DFT results

Q: What does MACE-MPA-0 (machine-learned potential) give for SnGe₂Si₃N₈ (Pm, No. 6)?
A: The isotropic shear modulus μ (Hill approximation) is 71.67 GPa and the polycrystalline Young's modulus (Hill) is 185.0 GPa.

Q: What does DFT (PBE) give for a substitutional Mo impurity at the W site in WNb₃ (Fm3̄m, No. 225) (on 1 of 8 sublattice sites)?
A: The substitution energy E_sub is -0.11 eV.

As measured, Pd2KO3 (R-3m) has a = 6.073, c = 18.777 Å (293 K, diffraction).
Q: What does DFT (PBE) give for Pd₂KO₃ (R3̄m, No. 166)?
A: The cell length a is 6.225 Å and the unit-cell edge length c is 18.54 Å.

When RhTe2 (Pa-3) is measured, the volume is 22.27 Å³/atom (diffraction).
Q: What does MACE-MPA-0 (machine-learned potential) give for rhodium ditelluride (RhTe₂) (Pa3̄, No. 205)?
A: The atomic volume is 23.1 Å^3/atom.

Q: What does DFT (PBEsol) give for the (010) surface plane of scandium(III) sulfide (Sc₂S₃) (C2/m, No. 12) (10.9 Å thick)?
A: The EA is 4.21 eV.

Q: What does HSE06@PBE give for the (11-20) surface of Ge5Si (P3m1) (8.1 Å film, hydrogen-capped)?
A: The calculated band-gap energy is 1.64 eV.

Task: estimate the HSE06+D3(BJ) result for a neutral Ga vacancy (site 2 of 2) in Ga2AlP3 (P3m1) (24-atom cell) (remark: doubtful: the moment doesn't fit the electron count, so bands are partly filled on this k-mesh).
Answer: calculated largest energy gap near the Fermi level 1.163 eV, calculated ε(lowest unoccupied) − ε(highest occupied) 0.000 eV, cell spin magnetic moment 1.5 Bohr magnetons and largest single-site spin moment (m_max) 0.233 Bohr magnetons

Task: estimate the r2SCAN meta-GGA result for In₂Al₄PAs₅ (Pm, No. 6).
Answer: formation enthalpy -0.55 eV atom⁻¹

Task: estimate the r2SCAN meta-GGA result for an eta-Hf₃N₂(112̄0) slab (R3̄m, No. 166) (6.4 Å thick).
Answer: E_surf 2.69 J/m2

Q: What does PBEsol+D3 give for an Al₂In₂PAs₃(010) slab (Cm, No. 8) (10.2 Å thick)?
A: The EA is 4.25 eV.

Q: What does WC give for hexagonal sodium antimonide?
A: The CBM effective mass is 0.07 m0.

Task: estimate the MACE-MPA-0 (machine-learned potential) result for CoMnSeTe (P3m1, No. 156).
Answer: formation enthalpy -0.16 eV atom⁻¹

Q: What does SevenNet-0 (machine-learned potential) give for a wolframite-type indium vanadate(010) slab (17.2 Å thick)?
A: The E_surf is 0.46 J/m2.

Task: estimate the PET-MAD-S 1.6 (machine-learned potential) result for a neutral vacancy on the W sublattice in WGeSi (I4mm, No. 107) (-1% biaxial (001) strain, 27-atom supercell, elemental reference states).
Answer: E_form 2.49 eV

Q: What does r²SCAN+D3(BJ) give for Sn₂TiS₃Se₃ (P3m1, No. 156)?
A: The formation enthalpy is -0.78 eV atom⁻¹.

Q: What does DFT-LDA give for a neutral vacancy on the As sublattice in ilmenite-type lithium metaarsenate (R3̄, No. 148) (40-atom host supercell)?
A: The average outward movement of the atoms coordinating the defect site is 0.182 Å and the max. displacement of host atoms is 0.389 Å.

Task: estimate the HSE06@PBE result for an AlGaN₂(112̄0) slab (P3m1, No. 156) (4.7 Å thick).
Answer: calculated band-gap energy 2.83 eV

Task: estimate the DFT (PBEsol) result for a sheet of TiHfS₂Se₂ (Pm, No. 6) (1-layer slab) (remark: doubtful).
Answer: work function Φ 5.49 eV

Q: What does DFT (PBEsol) give for a MnCuKS₂(100) slab (I4̄m2, No. 119) (3.9 Å thick)?
A: The magnetization M is 1.00 μB/atom.

Task: estimate the r2SCAN meta-GGA result for a neutral vacancy on the Sb sublattice in Zn₂SrSb₂ (P3̄m1, No. 164) (vs. pure elements, 30 atoms/cell) (remark: doubtful: it includes the strain energy of another functional's geometry).
Answer: E_form 2.47 eV

Q: What does PET-MAD-S 1.6 (machine-learned potential) give for a neutral vacancy on the Cu sublattice (site 3 of 4) in Cu₇InO₄ (C2/m, No. 12) (vs. pure elements, 24 atoms/cell)?
A: The E_form is 0.35 eV.

Task: estimate the SevenNet-l3i5 (machine-learned potential) result for NbTa₂Si₉C₁₂ (P31m, No. 157).
Answer: isotropic shear modulus μ (Hill approximation) 91.78 GPa, polycrystalline Young's modulus (Hill) 237.5 GPa, highest phonon frequency at q = 0 for the cell used in the calculation 814.2 1/cm, TaSi₃C₄–NbSi₃C₄ mixing energy (P3m1 endmembers as reference) -0.781 meV/atom, Voigt-Reuss-Hill Poisson ratio ν_VRH 0.294 and longitudinal sound velocity v_l (polycrystalline) 7.779 km s⁻¹

Q: What does PET-MAD-S 1.6+D3(BJ) (machine-learned potential) give for Cs2HI (P4/mbm)?
A: The formation enthalpy is -1.09 eV atom⁻¹.

When SrRuO3 (orthorhombic) is measured, the saturation moment per atom is 0.28 μB (low temperature).
Task: estimate the r2SCAN meta-GGA result for tetragonal perovskite SRO (I4/mcm, No. 140).
Answer: magnetization M 0.40 μB/atom